{"compound": "ordered MnGa0.75Al0.25", "space_group": "Pmmm, orthorhombic", "system": "on the lattice of Ti4Ga3Al", "method": "rSCAN", "D(E) averaged from about 0.2 eV below to about 0.2 eV above E_F [states/eV per atom]": 0.605, "spin polarization P close to the Fermi level [%]": -38.01, "largest local magnetic moment (spin contribution) [Bohr magnetons]": 3.550}
{"compound": "BaCaTi2O6", "space_group": "Fm-3m, cubic", "system": "+1.5% biaxial strain in the (111) plane, other dimensions held", "method": "PBEsol", "remark": "doubtful: the result may have an error that comes from the set-up or the analysis", "CBM effective mass [m_e]": 0.57}
{"compound": "Cs2SnBr4Cl2", "space_group": "I4/mmm, tetragonal", "method": "PBEsol", "static k value": 6.8}
{"compound": "zincblende GeC", "space_group": "F-43m, cubic", "method": "PET-MAD-S 1.6+D3(BJ) (machine-learned potential)", "VRH shear modulus G [GPa]": 152.6, "modulus of elasticity (Hill average) [GPa]": 358.8, "total-energy difference E − E_P3m1 [meV/atom]": -8.40, "Poisson's ratio (Hill)": 0.175, "calculated Vickers hardness (empirical relation) [GPa]": 23.05, "speed of sound (longitudinal, polycrystalline) [km s⁻¹]": 8.069}
{"compound": "ordered Ta0.4Nb0.6C", "space_group": "C2/m, monoclinic", "method": "MACE-MPA-0 (machine-learned potential)", "bulk modulus B_0 [GPa]": 354}
{"compound": "AuIn", "space_group": "Fm-3m, cubic", "method": "PBEsol", "remark": "doubtful", "Fermi-surface average of v_F [10⁵ m/s]": 13.72}
{"compound": "AgCu11Al4", "space_group": "P-4m2, tetragonal", "method": "PBE", "lattice constant a [Å]": 3.689, "length of lattice vector c [Å]": 15.28, "calculated density [g/cm3]": 7.302, "mean nearest-neighbour distance [Å]": 2.609, "minimum first-shell distance around Ag [Å]": 2.609, "maximum first-shell Ag–neighbour separation r_max [Å]": 2.755}
{"compound": "Sn5C3Ge2", "space_group": "R3m, rhombohedral", "method": "PET-OMat-S (machine-learned potential)", "minimum optical phonon frequency ω_min at the Γ point (imaginary modes negative) [cm⁻¹]": 21.00}
{"compound": "pyrochlore Y2Ge2O7", "space_group": "Fd-3m", "system": "+1.2% uniaxial strain along [111]", "method": "HSE06@PBE", "calculated min. direct gap [eV]": 5.104}
{"compound": "TaCuS2", "space_group": "P63mc, hexagonal", "system": "+1.5% biaxial strain in the (0001) plane", "method": "PET-OMAD-S (machine-learned potential)", "volume per atom [A^3/atom]": 16.1}
{"compound": "HgZnSn2O6", "space_group": "R3, rhombohedral", "system": "+2.4% biaxial strain in the (0001) plane", "method": "PBE", "volume per atom [A^3/atom]": 13.3}
{"compound": "Ti2VCN2", "space_group": "C2/m", "system": "C2/m order", "method": "PBE", "D(E) averaged from about 0.4 eV below to about 0.4 eV above E_F [states/eV per atom]": 0.441, "energy relative to the ordered Immm structure [meV/atom]": -3.656}
{"compound": "InAlO3", "space_group": "Pm-3m, cubic", "system": "at 3 GPa", "method": "PBE+D3(BJ)", "D(E) averaged from about 0.2 eV below to about 0.2 eV above E_F [states/eV per atom]": 0.236}
{"compound": "rutile RuO2", "method": "PBE", "volume per atom [A^3/atom]": 10.6, "expt.": "volume 10.45 Å³/atom (diffraction)"}
{"compound": "MgGa2SiO6", "space_group": "P-6m2, hexagonal", "method": "PBE", "calculated min. direct gap [eV]": 0.615}
{"compound": "Hf3Zr3Ti2O16", "space_group": "C2", "method": "SevenNet-l3i5 (machine-learned potential)", "VRH shear modulus G [GPa]": 49.68, "modulus of elasticity (Hill average) [GPa]": 136.5}